{"compound": "SnGe2C", "space_group": "R3m", "system": "under 2 GPa", "method": "DFT (LDA)", "electronic density of states near the Fermi level (within about 0.2 eV) [states/eV per atom]": 0.045}
{"compound": "Hf2InC MAX phase", "space_group": "P63/mmc", "system": "at 12 GPa", "method": "TPSS", "electronic density of states near the Fermi level (within about 0.2 eV) [states/eV per atom]": 0.244}
{"compound": "CrB-type tantalum monoboride", "system": "+0.8% (001) biaxial strain", "method": "DFT (r2SCAN)", "electronic density of states near the Fermi level (within about 0.2 eV) [states/eV per atom]": 0.209, "avg. Fermi velocity vF [10⁵ m/s]": 6.660, "ΔE vs. the undeformed cell [meV per atom]": 2.749, "average in-plane stress (tensile positive) [GPa]": 4.759}
{"compound": "L10 iron platinum", "space_group": "P4/mmm", "system": "under 6 GPa", "method": "DFT (LDA)", "electronic density of states near the Fermi level (within about 0.2 eV) [states/eV per atom]": 0.816, "avg. Fermi velocity vF [10⁵ m/s]": 4.286, "spin polarization P close to the Fermi level [%]": -4.29, "maximum local spin moment [Bohr magnetons]": 2.654, "lab value": "FePt (P4/mmm): ordered moment = 2.8 μB (for Fe, by neutron diffraction, on a bulk sample)"}
{"compound": "Co2TaSi2", "space_group": "I4/mmm", "method": "DFT (PBEsol)", "electronic density of states near the Fermi level (within about 0.2 eV) [states/eV per atom]": 0.468, "VRH shear modulus G [GPa]": 117.4, "Young's modulus (Voigt–Reuss–Hill average) [GPa]": 301.6, "stiffness matrix element C11 [GPa]": 363.2, "stiffness matrix element C12 [GPa]": 171.7, "stiffness matrix element C13 [GPa]": 156.7}
{"compound": "RhCu2", "space_group": "P-3m1", "method": "DFT (PBEsol)", "electronic density of states near the Fermi level (within about 0.2 eV) [states/eV per atom]": 0.851, "avg. Fermi velocity vF [10⁵ m/s]": 3.628, "Drude plasma energy ħω_p averaged over directions [eV]": 6.621, "free-carrier plasma energy in the ab plane [eV]": 6.813, "intraband plasma frequency ωp (E ∥ c) [eV]": 6.219, "direction-averaged resistivity scaling figure of merit (ρ0λ) [10⁻¹⁶ Ω m²]": 7.137}
{"compound": "LaCu2P2", "space_group": "I4/mmm", "method": "DFT (PBEsol)", "electronic density of states near the Fermi level (within about 0.2 eV) [states/eV per atom]": 0.332, "VRH shear modulus G [GPa]": 52.01, "Young's modulus (Voigt–Reuss–Hill average) [GPa]": 134.9, "stiffness matrix element C11 [GPa]": 220.4, "stiffness matrix element C12 [GPa]": 50.24, "stiffness matrix element C13 [GPa]": 85.04}
{"compound": "MgRuAl", "space_group": "Pmmm", "method": "hybrid DFT (HSE06)", "electronic density of states near the Fermi level (within about 0.2 eV) [states/eV per atom]": 0.244, "spin polarization P close to the Fermi level [%]": 10.17, "VRH shear modulus G [GPa]": 56.62, "Young's modulus (Voigt–Reuss–Hill average) [GPa]": 143.9, "maximum local spin moment [Bohr magnetons]": 0.438, "Poisson's ratio (Hill)": 0.271}